{"compound": "Si4C", "space_group": "R3m", "system": "(11-20) surface, 3.5 Å film", "method": "r2SCAN", "ionization energy [eV]": 5.22}
{"compound": "Mg3SSeTe", "space_group": "P3m1, No. 156", "system": "(11-20)-oriented surface, 6.4 Å thick film", "method": "r2SCAN", "ionization energy [eV]": 5.85}
{"compound": "wurtzite ZnTe", "space_group": "P63mc", "system": "(10-10) surface, 3.7 Å film", "lab value": "ZnTe (cubic): ionisation energy = 5.76 eV (298 K, photoelectric threshold)", "method": "HSE06@PBE", "ionization energy [eV]": 5.85}
{"compound": "BeSnP2", "space_group": "I-42d", "system": "(110) surface, 7.6 Å film", "method": "HSE06@PBE", "ionization energy [eV]": 5.61}
{"compound": "zinc blende InSb", "space_group": "F-43m, No. 216", "system": "(110)-oriented surface, 9.1 Å thick film", "lab value": "ionisation energy = 4.77 eV (single crystal, (110) face, 300 K, p-type, 5e14 cm-3, photoelectric emission)", "method": "HSE06", "ionization energy [eV]": 4.92}
{"compound": "BN", "system": "freestanding sheet", "method": "HSE06", "ionization energy [eV]": 6.56}
{"compound": "Ge3N4", "system": "(0001)-cut slab, with a thickness of about 8 Å", "method": "PBE", "ionization energy [eV]": 5.92}
{"compound": "SnSi2Ge3", "space_group": "P3m1, No. 156", "system": "(11-20)-oriented surface, H-terminated 4.1 Å slab", "method": "LDA", "ionization energy [eV]": 4.89}
{"compound": "CdCl2", "space_group": "R-3m", "system": "sheet, 5 layers", "method": "HSE06@PBE", "ionization energy [eV]": 8.90}
{"compound": "α-cristobalite SiO2", "space_group": "P41212, No. 92", "system": "(100)-oriented surface, 7.6 Å thick film", "lab value": "SiO2 (amorphous): ionisation energy = 9.4 eV", "method": "HSE06@PBE", "ionization energy [eV]": 9.40}
{"compound": "ordered Mg0.5Zn0.5O", "space_group": "R-3m, No. 166", "system": "(10-10)-oriented surface, 4.4 Å thick film", "method": "PBE", "ionization energy [eV]": 4.17}
{"compound": "CdPSe3", "space_group": "R-3, No. 148", "system": "freestanding sheet, 1-layer slab", "method": "HSE06", "ionization energy [eV]": 6.25}
{"compound": "ordered W0.5Mo0.5Se2", "space_group": "C2/m, No. 12", "system": "freestanding sheet, 1-layer slab", "method": "PBE+D3(BJ)", "ionization energy [eV]": 5.17}
{"compound": "B2CSe", "system": "freestanding sheet", "method": "PBEsol", "remark": "doubtful", "ionization energy [eV]": 4.31}
{"compound": "GaAlS3", "space_group": "C2/m, No. 12", "system": "(001)-oriented surface, 6.9 Å thick film", "method": "HSE06@PBE", "ionization energy [eV]": 7.34}
{"compound": "BaCu2S2", "space_group": "I4/mmm", "system": "(100) surface, 7.7 Å film", "method": "rev-vdW-DF2", "ionization energy [eV]": 3.92}
{"compound": "WSTe", "space_group": "R3m, No. 160", "system": "freestanding sheet, thickness of 2 layers", "method": "PBE", "remark": "doubtful", "ionization energy [eV]": 3.19}
{"compound": "alpha-GeSe", "space_group": "Pnma, No. 62", "system": "freestanding sheet, thickness of 3 layers", "lab value": "GeSe (orthorhombic layered, Pnma): ionisation energy = 5.48 eV (XPS)", "method": "r²SCAN+rVV10", "ionization energy [eV]": 4.93}
{"compound": "BiBr3", "system": "sheet", "method": "LDA", "ionization energy [eV]": 7.61}
{"compound": "Bi5SbTe9", "space_group": "Cm, No. 8", "system": "freestanding sheet, thickness of 2 layers", "method": "r²SCAN+D4", "remark": "doubtful", "ionization energy [eV]": 5.18}
{"compound": "Rb2NiTe2", "space_group": "Immm, No. 71", "system": "(010)-oriented surface, 8.2 Å thick film", "method": "rev-vdW-DF2", "ionization energy [eV]": 3.55}
{"compound": "Hg2SeTe", "space_group": "P3m1", "system": "(11-20) surface, 4.5 Å film", "method": "PBEsol", "ionization energy [eV]": 5.28}
{"compound": "ordered W0.5Mo0.5Te2", "space_group": "Cm, No. 8", "system": "freestanding sheet, thickness of 2 layers", "method": "rev-vdW-DF2", "remark": "doubtful", "ionization energy [eV]": 4.73}
{"compound": "CeO2", "space_group": "I41/amd, No. 141", "system": "(100)-oriented surface, 8.5 Å thick film", "lab value": "CeO2 (Fm-3m): ionisation energy = 7.6 eV (film, (100) face, photoelectron spectroscopy)", "method": "HSE06", "ionization energy [eV]": 6.12}
{"compound": "HfSe2", "space_group": "P63/mmc, No. 194", "system": "freestanding sheet, 1-layer slab", "method": "LDA", "ionization energy [eV]": 6.55}
{"compound": "InS", "space_group": "P63/mmc, No. 194", "system": "freestanding sheet, 1-layer slab", "method": "PBE+D3(BJ)", "ionization energy [eV]": 6.41}
{"compound": "HfPt2Se6", "space_group": "C2/m, No. 12", "system": "freestanding sheet, 1-layer slab", "method": "LDA", "ionization energy [eV]": 5.39}
{"compound": "rutile GeO2", "space_group": "P42/mnm", "system": "(001) surface, 5.8 Å film", "method": "PBEsol+D3(BJ)", "ionization energy [eV]": 8.14}
{"compound": "InAlPSb", "space_group": "P3m1, No. 156", "system": "(11-20)-oriented surface, 6.4 Å thick film", "method": "r²SCAN+D3(BJ)", "ionization energy [eV]": 5.13}
{"compound": "PbCdSSe", "space_group": "R3m", "system": "(11-20) surface, 6.3 Å film", "method": "r²SCAN+rVV10", "ionization energy [eV]": 5.57}
{"compound": "GaTe", "system": "freestanding sheet", "method": "PBE+D3(BJ)", "ionization energy [eV]": 5.30}
{"compound": "LiOH", "space_group": "P4/nmm, No. 129", "system": "freestanding sheet, thickness of 3 layers", "method": "HSE06@PBE", "ionization energy [eV]": 6.36}